{"compound": "AuCu2AsS4", "space_group": "P-42m", "method": "WC", "cell volume per atom [Å^3/atom]": 19.6}
{"compound": "Co1 Cu1 Ta2", "space_group": "P4/mmm", "method": "DFT (PBE)", "DOS within ~0.2 eV of EF [states/eV per atom]": 1.053, "average band velocity magnitude at EF [10⁵ m/s]": 3.344}
{"compound": "lead zirconium oxide (PbZrO₃)", "space_group": "Amm2", "method": "DFT-LDA", "electron effective mass [m0]": 0.33}
{"compound": "ordered NiSi₀.₂₅Ge₀.₇₅", "space_group": "Pm", "system": "+2% uniaxial strain along [010]", "method": "DFT (PBEsol)", "unit-cell edge length a [Å]": 5.202, "cell parameter along the b axis [Å]": 3.502, "lattice constant c [Å]": 5.638, "D_calc [g/cm³]": 7.773, "mean nearest-neighbor separation [Å]": 2.310, "shortest Si–neighbor distance in the first coordination shell [Å]": 2.260}
{"compound": "alpha-zirconium monosilicide", "space_group": "Pnma", "experiment": "volume = 17.41 Å³/atom (diffraction)", "method": "MACE-MPA-0 (machine-learned potential)", "cell volume per atom [Å^3/atom]": 17.6}
{"compound": "vanadium(IV) oxide (VO₂)", "space_group": "I4/mmm", "experiment": "VO2 (P21/c): volume = 9.84 Å³/atom (diffraction)", "method": "SevenNet-l3i5 (machine-learned potential)", "cell volume per atom [Å^3/atom]": 11.8}
{"compound": "PbSi4C5", "space_group": "I-4", "method": "PBE+D3(BJ)", "calculated band gap [eV]": 1.94}
{"compound": "LiCdAuSn", "space_group": "F-43m", "method": "r2SCAN+rVV10", "calculated band gap [eV]": 0.00}
{"compound": "GeSi5N8", "space_group": "Pm", "system": "-2.25% uniaxial strain along [001], other dimensions held", "method": "DFT (PBE)", "mean nearest-neighbor separation [Å]": 1.735, "shortest Ge–neighbor distance in the first coordination shell [Å]": 1.798, "longest Ge bond length in the first coordination shell [Å]": 1.835}
{"compound": "CuAlCl4", "space_group": "Cmmm", "method": "DFT (PBEsol)", "D_calc [g/cm³]": 3.131, "mean nearest-neighbor separation [Å]": 2.334, "unit-cell edge length a [Å]": 7.786, "cell parameter along the b axis [Å]": 9.118, "lattice constant c [Å]": 3.471, "mean Al-site bond distance (CN = 6) [Å]": 2.345}
{"compound": "Au1 Ga1 Se2", "space_group": "P3̄m1", "method": "DFT (PBEsol)", "formation energy from the elements [eV/atom]": -0.13}
{"compound": "ordered Zr₀.₅Hf₀.₅Ge", "space_group": "Pmmn", "method": "PW91", "DOS within ~0.4 eV of EF [states/eV per atom]": 0.432}
{"compound": "L21 MnCo₂Ga", "experiment": "saturation moment per atom = 1.012 μB (L21 full Heusler (Cu2MnAl type), magnetometry)", "method": "r2SCAN meta-GGA", "magnetic moment [Bohr magnetons per atom]": 1.09}
{"compound": "ordered In₀.₇₅Sc₀.₂₅N", "space_group": "P4̄3m", "method": "SevenNet-l3i5 (machine-learned potential)", "formation energy from the elements [eV/atom]": -0.36}
{"compound": "fcc elemental iron", "space_group": "Fm3̄m", "experiment": "ordered moment = 0.7 μB (γ, for Fe, neutron diffraction)", "method": "PBE+D2", "DOS within ~0.2 eV of EF [states/eV per atom]": 1.621, "average band velocity magnitude at EF [10⁵ m/s]": 3.799, "DOS spin polarization near EF [%]": -8.20, "maximum local spin moment [μ_B]": 0.449}
{"compound": "ordered In₂S₁.₅Te₁.₅", "space_group": "C2/m", "system": "+2% biaxial strain in the (100) plane", "method": "rVV10", "cell volume per atom [Å^3/atom]": 29.0}